With GGA-PBE, we obtain for InAlAsSb in Pmm2 (on the lattice of InGaAsSb) a VRH shear modulus G of 26.90 GPa and an isotropic Young's modulus in the Voigt–Reuss–Hill (VRH) scheme of 67.70 GPa.
Calculations on RuNiCo2 in R3m with MACE-MPA-0 (machine-learned potential) yield a VRH shear modulus G of 118.6 GPa, an isotropic Young's modulus in the Voigt–Reuss–Hill (VRH) scheme of 302.4 GPa, an elastic stiffness coefficient c11 of 416.0 GPa, an elastic stiffness coefficient c12 of 163.9 GPa, an elastic stiffness coefficient c13 of 114.5 GPa and an elastic stiffness coefficient c33 of 403.6 GPa.
With PET-OMat-S (machine-learned potential), we obtain for L12 scandium trialuminide a VRH shear modulus G of 60.44 GPa, an isotropic Young's modulus in the Voigt–Reuss–Hill (VRH) scheme of 146.0 GPa, an elastic stiffness coefficient c11 of 167.6 GPa, an elastic stiffness coefficient c12 of 41.36 GPa, an elastic stiffness coefficient c44 of 58.72 GPa and an isotropic Poisson ratio (VRH) of 0.208. Experimentally, it has a shear modulus of 68 GPa (L1_2, 298 K), a Young's modulus of 166 GPa (295 K) and a Poisson's ratio of 0.201.
Calculations on MoFeB8 in C2/m with PET-OMat-S (machine-learned potential) yield a VRH shear modulus G of 199.5 GPa, an isotropic Young's modulus in the Voigt–Reuss–Hill (VRH) scheme of 475.9 GPa, an isotropic Poisson ratio (VRH) of 0.193, an aggregate compressional wave velocity V_P of 10.26 km/s, a polycrystalline transverse sound velocity of 6.330 km/s and a θ_D from the mean sound velocity of 1042 K.
With PET-OMat-S (machine-learned potential), we obtain for GeHf₂O₈Si in I4̄m2, No. 119 (in the Hf₂SnSiO₈ lattice) a VRH shear modulus G of 79.11 GPa, an isotropic Young's modulus in the Voigt–Reuss–Hill (VRH) scheme of 203.3 GPa, an elastic stiffness coefficient c11 of 292.9 GPa, an elastic stiffness coefficient c12 of 53.08 GPa, an elastic stiffness coefficient c13 of 108.3 GPa and an elastic stiffness coefficient c33 of 302.1 GPa.
With PET-OMat-S (machine-learned potential), we obtain for C₂HfN₃Zr₄ in R3̄m, No. 166 a VRH shear modulus G of 147.9 GPa, an isotropic Young's modulus in the Voigt–Reuss–Hill (VRH) scheme of 365.4 GPa, an elastic stiffness coefficient c11 of 427.6 GPa, an elastic stiffness coefficient c12 of 130.5 GPa, an elastic stiffness coefficient c13 of 139.7 GPa and an elastic stiffness coefficient c33 of 398.5 GPa.
With PET-MAD-S 1.6 (machine-learned potential), we obtain for Bi₂Mo₃Zr₃ in R32, No. 155 a VRH shear modulus G of 71.59 GPa, an isotropic Young's modulus in the Voigt–Reuss–Hill (VRH) scheme of 184.8 GPa, an elastic stiffness coefficient c11 of 244.0 GPa, an elastic stiffness coefficient c12 of 98.37 GPa, an elastic stiffness coefficient c13 of 104.2 GPa and an elastic stiffness coefficient c33 of 225.3 GPa.
Calculations on gallium mononitride in Fm3̄m, No. 225 (in the ScN lattice) with GGA-PBEsol yield a VRH shear modulus G of 63.43 GPa, an isotropic Young's modulus in the Voigt–Reuss–Hill (VRH) scheme of 153.3 GPa, an elastic stiffness coefficient c11 of 103.8 GPa, an elastic stiffness coefficient c12 of 79.45 GPa, an elastic stiffness coefficient c44 of 157.8 GPa and an isotropic Poisson ratio (VRH) of 0.208. In experiments on unstrained GaN (P63mc), the shear modulus is 120 GPa (isotropic average), the Young's modulus is 290 GPa and the Poisson's ratio is 0.255 (isotropic average of measured elastic constants).
With SevenNet-0+D3(BJ) (machine-learned potential), we obtain for Mg5S4Se in Imm2 a VRH shear modulus G of 20.26 GPa, an isotropic Young's modulus in the Voigt–Reuss–Hill (VRH) scheme of 54.18 GPa, an isotropic Poisson ratio (VRH) of 0.337, an aggregate compressional wave velocity V_P of 5.882 km/s, a polycrystalline transverse sound velocity of 2.917 km/s and a θ_D from the mean sound velocity of 343.1 K.
Calculations on Si7Ge4Sn3 in Cm with GFN1-xTB (tight binding) yield a VRH shear modulus G of 33.45 GPa, an isotropic Young's modulus in the Voigt–Reuss–Hill (VRH) scheme of 87.37 GPa, an isotropic Poisson ratio (VRH) of 0.306, a H_V (empirical estimate) of 5.051 GPa, an aggregate compressional wave velocity V_P of 5.412 km/s and a polycrystalline transverse sound velocity of 2.862 km/s.
Calculations on zirconium orthogermanate in I4̄m2, No. 119 with PBEsol+U yield a VRH shear modulus G of 49.40 GPa, an isotropic Young's modulus in the Voigt–Reuss–Hill (VRH) scheme of 135.2 GPa, an elastic stiffness coefficient c11 of 297.7 GPa, an elastic stiffness coefficient c12 of 91.39 GPa and an elastic stiffness coefficient c13 of 130.2 GPa.
With PET-OMAD-S (machine-learned potential), we obtain for Na2Mg3Te4 in P-43m a VRH shear modulus G of 5.97 GPa, an isotropic Young's modulus in the Voigt–Reuss–Hill (VRH) scheme of 16.67 GPa, an elastic stiffness coefficient c11 of 37.46 GPa, an elastic stiffness coefficient c12 of 21.43 GPa and an elastic stiffness coefficient c44 of 4.89 GPa.
With SevenNet-l3i5 (machine-learned potential), we obtain for ScAlSb2 in P4/mmm a VRH shear modulus G of 16.39 GPa, an isotropic Young's modulus in the Voigt–Reuss–Hill (VRH) scheme of 44.61 GPa, an elastic stiffness coefficient c11 of 81.92 GPa, an elastic stiffness coefficient c12 of 57.05 GPa, an elastic stiffness coefficient c13 of 23.96 GPa and an elastic stiffness coefficient c33 of 107.4 GPa.
Calculations on yttrium orthotantalate in Cmmm, No. 65 with SevenNet-0 (machine-learned potential) yield a VRH shear modulus G of 62.80 GPa, an isotropic Young's modulus in the Voigt–Reuss–Hill (VRH) scheme of 167.1 GPa, an isotropic Poisson ratio (VRH) of 0.330, an aggregate compressional wave velocity V_P of 6.059 km/s, a polycrystalline transverse sound velocity of 3.051 km/s and a θ_D from the mean sound velocity of 425.7 K. In experiments on YTaO4 (P2/c), the Young's modulus is 182 GPa (film, nanoindentation).
Calculations on Pb2AlTaO6 in P4/mmm with MACE-MPA-0 (machine-learned potential) yield a VRH shear modulus G of 96.08 GPa, an isotropic Young's modulus in the Voigt–Reuss–Hill (VRH) scheme of 242.5 GPa, an elastic stiffness coefficient c11 of 304.3 GPa, an elastic stiffness coefficient c12 of 106.0 GPa, an elastic stiffness coefficient c13 of 115.6 GPa and an elastic stiffness coefficient c33 of 249.4 GPa.
Calculations on C₃HfTaW in I4mm, No. 107 with PET-OMat-S (machine-learned potential) yield a VRH shear modulus G of 174.5 GPa, an isotropic Young's modulus in the Voigt–Reuss–Hill (VRH) scheme of 436.2 GPa, an elastic stiffness coefficient c11 of 523.2 GPa, an elastic stiffness coefficient c12 of 222.7 GPa, an elastic stiffness coefficient c13 of 127.2 GPa and an elastic stiffness coefficient c33 of 617.0 GPa.
Calculations on CoFe₂Pd in P4mm, No. 99 with MACE-MPA-0 (machine-learned potential) yield a VRH shear modulus G of 65.97 GPa, an isotropic Young's modulus in the Voigt–Reuss–Hill (VRH) scheme of 175.1 GPa, an elastic stiffness coefficient c11 of 243.6 GPa, an elastic stiffness coefficient c12 of 96.18 GPa, an elastic stiffness coefficient c13 of 158.3 GPa and an elastic stiffness coefficient c33 of 211.7 GPa.
With GGA-PBEsol, we obtain for CsLiS in P63/mmc a VRH shear modulus G of 17.25 GPa, an isotropic Young's modulus in the Voigt–Reuss–Hill (VRH) scheme of 42.48 GPa, an elastic stiffness coefficient c11 of 50.57 GPa, an elastic stiffness coefficient c12 of 15.27 GPa and an elastic stiffness coefficient c13 of 13.54 GPa.
Calculations on AlN₃Sc₂ in P3̄m1, No. 164 with GGA-PBE yield a VRH shear modulus G of 143.9 GPa, an isotropic Young's modulus in the Voigt–Reuss–Hill (VRH) scheme of 351.9 GPa, an elastic stiffness coefficient c11 of 423.8 GPa, an elastic stiffness coefficient c12 of 120.3 GPa and an elastic stiffness coefficient c13 of 87.45 GPa.
With SevenNet-l3i5+D3(BJ) (machine-learned potential), we obtain for Ga6SeS5 in Cm a VRH shear modulus G of 14.19 GPa and an isotropic Young's modulus in the Voigt–Reuss–Hill (VRH) scheme of 37.92 GPa.
Calculations on C₂N₂Ta₃W in Cm, No. 8 with PET-OMAD-S (machine-learned potential) yield a VRH shear modulus G of 205.2 GPa and an isotropic Young's modulus in the Voigt–Reuss–Hill (VRH) scheme of 507.3 GPa.
Calculations on TiNbB2 in P4/mmm with PET-MAD-S 1.6 (machine-learned potential) yield a VRH shear modulus G of 128.0 GPa, an isotropic Young's modulus in the Voigt–Reuss–Hill (VRH) scheme of 313.9 GPa, an elastic stiffness coefficient c11 of 355.2 GPa, an elastic stiffness coefficient c12 of 133.9 GPa, an elastic stiffness coefficient c13 of 79.10 GPa and an elastic stiffness coefficient c33 of 423.8 GPa.
Calculations on GaN₄Sc₂Y in R3m, No. 160 with PET-MAD-S 1.6+D3(BJ) (machine-learned potential) yield a VRH shear modulus G of 113.9 GPa, an isotropic Young's modulus in the Voigt–Reuss–Hill (VRH) scheme of 286.1 GPa, an elastic stiffness coefficient c11 of 375.4 GPa, an elastic stiffness coefficient c12 of 126.9 GPa, an elastic stiffness coefficient c13 of 88.92 GPa and an elastic stiffness coefficient c33 of 397.9 GPa.
With MACE-MPA-0 (machine-learned potential), we obtain for CrO₂S₂V in Cmmm, No. 65 a VRH shear modulus G of 51.98 GPa and an isotropic Young's modulus in the Voigt–Reuss–Hill (VRH) scheme of 135.4 GPa.